[DFT-r2SCAN] ordered Mg₀.₂₅Zn₀.₇₅O(100) surface [I4/mmm], film thickness 4.3 Å: ionization energy = 5.0 eV
[DFT-HSE06] CsAuC₂(110) surface [P4/mmm], film thickness 13.4 Å: ionization energy = 5.1 eV
[r2SCAN+D4] Al5P2As3 [C2], (100) surface, 17.7 Å film: ionization energy = 5.1 eV
[DFT-r2SCAN] SrPS₄(010) surface [P1̄], film thickness 12.7 Å: ionization energy = 6.7 eV
[TASK] HgZn₂S₃, (11-20) film, roughly 8 angstroms thick, using the ordered phase's crystallographic axes: ionization energy = 6.2 eV
[r2SCAN+D4] CaMgF₄(001) surface [C2/c], film thickness 7.8 Å: ionization energy = 7.9 eV
[DFT-r2SCAN] LiAgMoO₄(100) surface [I4̄], film thickness 12.6 Å: ionization energy = 7.1 eV
[DFT (LDA)] SrGe2I6, neutral Ge-on-I antisite (next to 1 Ge and 2 Sr) in a sheet, 27-atom cell: ionization energy = 5.2 eV
[DFT-HSE06] Cs₂AuH₅(100) surface [I4mm], film thickness 12.4 Å: ionization energy = 3.6 eV
[HISS] CuNbO₃(010) surface [P1̄], film thickness 13.5 Å: ionization energy = 6.5 eV
[HISS+SOC] bismuth oxyselenide(100) surface [C2/c], film thickness 12.4 Å: ionization energy = 5.2 eV [experiment: Bi2O2Se (I4/mmm): ionisation energy 5.1 eV (n-type, valence band level)]
[r2SCAN+D3(BJ)-ATM] In2GaP2As [Cm], (010) surface, 6.1 Å film: ionization energy = 5.3 eV
[r2SCAN+D3(BJ)] V₂Pt₃S₃Se₇ [Cm], sheet, 1 ML (remark: doubtful): ionization energy = 5.4 eV
[DFT-r2SCAN] BaScAuS₃(010) surface [P2₁/m], film thickness 9.8 Å: ionization energy = 5.1 eV
[HSEsol] YFBr₂, I(Br) center in a sheet, 1 in every 18 substituted: ionization energy = 7.8 eV
[rVV10] MgS₂C₂O₆F₆ [R3̄], sheet, 1 ML: ionization energy = 8.1 eV
[DFT-HSE06] Sn2HfSiO6 [R3], sheet, 2 layers (remark: doubtful): ionization energy = 5.3 eV
[DFT (LDA)] lanthanum tribromide, (0001) film, t ≈ 11 Å, outermost Br atoms replaced with I: ionization energy = 6.3 eV
[TM] thortveitite-type scandium digermanate(110) surface [C2/m], film thickness 10.3 Å: ionization energy = 7.3 eV
[DFT (LDA)] ordered GeS₀.₅Se₀.₅ [P2₁/c], sheet, number of layers: 2: ionization energy = 5.0 eV [experiment: GeS0.5Se0.5 (alloy, Pnma): ionisation energy 5.6 eV (XPS)]
[DFT-HSE06] FrPbBi(100) surface [Imm2], film thickness 10.3 Å: ionization energy = 3.4 eV
[DFT-r2SCAN] AgBiF₄(101) surface [P4/mmm], film thickness 13.0 Å: ionization energy = 6.3 eV
[DFT-r2SCAN] In₂GaP₂Sb(100) surface [I4̄m2], film thickness 6.3 Å: ionization energy = 4.7 eV
[r2SCAN+SOC] K3F2Br [Immm], (010) surface, 13.1 Å film: ionization energy = 5.3 eV